Computed values

Crystal  Symmetry  Case  Theory  Remark  Result  expt.
SrCaSn2O6  Imm2  -  LDA  without LO-TO splitting  highest phonon wavenumber at q = 0 (without LO–TO splitting) 748 1/cm  -
cubic CaTlF₃  -  -  GW (G0W0@PBE)  -  computed band-gap energy 6.97 eV  -
WTiS2Se2  P3m1  -  PBE+D3(BJ)  -  volume 19.1 Å³ per atom  -
PbC  R-3m  -  RPBE  -  computed band-gap energy 0.00 eV  -
monoclinic ordered AlAs₀.₇₅Sb₀.₂₅  Cm  under biaxial strain of +4.5% in the (010) plane  LDA  -  electron band mass 0.08 m_0  -
tetragonal PbCu₂CaSe₄  I-4  -  PBEsol  -  calculated density 5.462 g/cc; average nearest-neighbor distance 2.490 Å; lattice parameter a 5.921 Å; c-axis lattice parameter 11.97 Å; average distance from the Pb site to its 4 nearest neighbors 2.745 Å  -
wurtzite beryllium monoxide  P6₃mc  shear strain of +3.38% between the [0001] and [11-20] directions  PBEsol  -  average nearest-neighbor distance 1.638 Å; d_min(Be–first shell) 1.638 Å; longest Be bond length in the first coordination shell 1.655 Å  -
tetragonal LaCsP₂O₇  P4/mmm  -  SevenNet-l3i5 (machine-learned potential)  -  frequency of the lowest Γ-point optical mode (negative values denote imaginary frequencies) -334.9 1/cm  -
rhombohedral Ir₂La₃  R-3  -  PET-OMat-S (machine-learned potential)  -  volume 26.9 Å³ per atom  -
TaSi2C3  P3m1  -  SevenNet-l3i5 (machine-learned potential)  without LO-TO splitting  highest phonon wavenumber at q = 0 (without LO–TO splitting) 828 1/cm  -
trigonal ordered MoSe₁.₅Te₀.₅  P3m1  under biaxial strain of +0.75% in the (0001) plane  LDA (VWN)  -  electron band mass 0.54 m_0  -
cubic BiFeCaSrO₆  F-43m  -  MACE-MPA-0 (machine-learned potential)  -  volume 13.7 Å³ per atom  -
Bi₂Se₃ (bismuth triselenide)  -  free-standing 2D crystal, biaxial strain ε_∥ = +2%  PET-MAD-S 1.6 (machine-learned potential)  -  strain-induced change in total energy 5.354 meV/atom; mean in-plane 2D stress (positive = tensile) 1.360 N/m  -
hexagonal Co₃FeNb₂  P6₃/mmc  -  PBEsol  -  magnetic moment per atom 0.36 μB per atom  -
L10 ZnPt  P4/mmm  under biaxial strain of +0.5% in the (001) plane  PBE  -  frequency of the lowest Γ-point optical mode (negative values denote imaginary frequencies) 150.6 1/cm  -
CuPt-ordered In₀.₅Al₀.₅P  R3m  -  LDA  -  computed band-gap energy 1.25 eV  In0.5Al0.5P (alloy, F-43m): smallest direct gap 2.69 eV (film, 5 K)
trigonal ScAuSe₂  P3m1  -  SevenNet-0 (machine-learned potential)  doubtful: it relaxed to a cell whose proportions differ from the given one's by over 8%  ΔH_f -1.03 eV atom⁻¹  -
In3Al3PAs5  P3m1  -  LDA  -  lattice parameter a 4.103 Å; c-axis lattice parameter 20.13 Å; calculated density 4.701 g/cc; average nearest-neighbor distance 2.472 Å  -
rhombohedral Sr₂NCl (strontium nitride chloride)  R-3m  under biaxial strain of -4.5% in the (0001) plane  LAK  -  volume 22.0 Å³ per atom  unstrained Sr2NCl (R-3m): volume 22.81 Å³/atom (diffraction)
monoclinic HfSe₂ (hafnium(IV) selenide)  P2₁/c  -  r2SCAN  -  Hill shear modulus 38.27 GPa; Young's modulus (Voigt–Reuss–Hill average) 95.80 GPa  -
PbSn4S5  I4/mmm  +2% uniaxial strain along [110]  LDA  -  volume 24.2 Å³ per atom  -
tetragonal Hf₂CaPbO₆  I-42m  -  SCAN  -  computed E_g^dir 3.758 eV  -
rhombohedral ordered Si₀.₇₅Ge₀.₂₅O₂  R-3  under biaxial strain of -1.5% in the (0001) plane  HSE06@PBE  -  computed E_g^dir 5.252 eV  -
ZrTe5  Cmcm  -  LDA  -  volume 32.4 Å³ per atom  -